DFT results

With PBE, we obtain for Mg₂CdPI₂Cl (space group P4/mmm) an electronic density of states near the Fermi level (within about 0.2 eV) of 0.099 states/eV per atom, a G_VRH of 23.19 GPa, a modulus of elasticity (Hill average) of 58.71 GPa, an elastic stiffness constant C11 of 80.05 GPa, an elastic stiffness constant C12 of 28.94 GPa and an elastic stiffness constant C13 of 21.18 GPa.
In experiments on CaPd2 (Fd-3m), the melting point is 1573 K. Calculations on C15 CaPd₂ (space group Fd3̄m) with r2SCAN yield an electronic density of states near the Fermi level (within about 0.2 eV) of 0.505 states/eV per atom and a melting temperature Tm of 1506 K.
With PBEsol, we obtain for Ti₂Ru₂CN (space group I4̄m2) an electronic density of states near the Fermi level (within about 0.2 eV) of 0.715 states/eV per atom.
Calculations on In₂GaPAs₂ (space group Immm) (under 4 GPa pressure) with WC yield an electronic density of states near the Fermi level (within about 0.2 eV) of 0.505 states/eV per atom.
With PBEsol, we obtain for TiMnGa₂ (space group Cmmm) ((001)-plane biaxial strain: +0.75%) an electronic density of states near the Fermi level (within about 0.2 eV) of 0.668 states/eV per atom, a spin polarization near EF of 6.46 %, a maximum site-projected spin moment of 2.546 Bohr magnetons, a strain energy Es of 0.986 meV per atom and a mean in-plane stress (negative in compression) of 1.312 GPa.
Calculations on NaCl-type TbN (+1.6% [111] uniaxial strain) with PBE (remark: doubtful) yield an electronic density of states near the Fermi level (within about 0.2 eV) of 1.030 states/eV per atom and a spin polarization near EF of -93.51 %.
With PBEsol, we obtain for TlInAs₂ (space group P4/mmm) an electronic density of states near the Fermi level (within about 0.2 eV) of 0.399 states/eV per atom and a mean Fermi velocity ⟨vF⟩ of 7.973 10⁵ m/s.
With PBEsol, we obtain for TiWO₄ (space group Cmmm) ((001)-plane biaxial strain: +2.4%) an electronic density of states near the Fermi level (within about 0.2 eV) of 0.627 states/eV per atom.
Calculations on Na2ZnTaO4 (space group P-6m2) with PBE yield an electronic density of states near the Fermi level (within about 0.2 eV) of 0.133 states/eV per atom.
With r2SCAN, we obtain for Bi₂SbS₃ (space group P3̄m1) (in the Bi₂SbSe₃ lattice) an electronic density of states near the Fermi level (within about 0.2 eV) of 0.599 states/eV per atom.
Calculations on HgIn (space group R3̄m) with PBEsol yield an electronic density of states near the Fermi level (within about 0.2 eV) of 0.442 states/eV per atom and a mean Fermi velocity ⟨vF⟩ of 11.91 10⁵ m/s.
Calculations on CdInTeSe (space group P4/mmm) (+4.5% [110] uniaxial strain) with PBE+D4 yield an electronic density of states near the Fermi level (within about 0.2 eV) of 0.241 states/eV per atom, a mean Fermi velocity ⟨vF⟩ of 10.57 10⁵ m/s, a strain energy Es of 13.81 meV per atom and a tension-positive uniaxial stress of 3.382 GPa.